Simulation summary

Compound	Space group	System	Method	Remark	Result	measured
AlPS₂Se₂	P1	-	PBEsol	-	shear modulus (Hill average) 14.70 GPa; Young's modulus (Hill average) 36.22 GPa; Poisson's ratio (Hill average) 0.232; longitudinal speed of sound in a polycrystal 3.594 km/s; transverse speed of sound in a polycrystal 2.123 km/s	-
Ru2CuAl	P4/mmm	-	PBEsol	-	lowest optical phonon at the zone centre (negative if imaginary) 46.11 cm⁻¹	-
Au₃Ga	Immm	-	MACE-MPA-0 (machine-learned potential)	doubtful: it relaxed to a cell whose proportions differ from the given one's by over 8%	shear modulus (Hill average) 12.38 GPa; Young's modulus (Hill average) 35.80 GPa; Poisson's ratio (Hill average) 0.446; longitudinal speed of sound in a polycrystal 2.870 km/s; transverse speed of sound in a polycrystal 0.895 km/s; elastic Debye temperature 116.3 K	-
C4HN5	P21/c	at 2 GPa	r2SCAN+D3(BJ)	-	lattice constant a 5.872 Å; lattice constant b 10.17 Å; lattice constant c 7.413 Å; density 1.789 g/cm³; mean distance to the nearest neighbour 1.195 Å; shortest distance from C to its first shell of neighbours 1.153 Å	C4HN5 (P21/c): a = 6.016, b = 11.217, c = 7.562 Å (single crystal, 200 K, single-crystal X-ray diffraction, on the paper's own axes)
Ag₁₀Te₄SeS	C2	under an applied pressure of 6 GPa	r2SCAN	-	density of states within about 0.4 eV of the Fermi level 0.358 states/eV per atom	-
VMnCoPt	Pmmm	-	LDA	without LO-TO splitting	top optical phonon 265 cm⁻¹	-
Li₂MoF₆	P312	-	PBEsol	-	volume 11.2 Å³ per atom	Li2MoF6 (P42/mnm): volume 11.21 Å³/atom (diffraction)
Cu₂ZnSiSSe₃	Cm	Cm ordering, 50% unlike pairs	evGW0@r2SCAN	-	calculated band gap 1.59 eV	-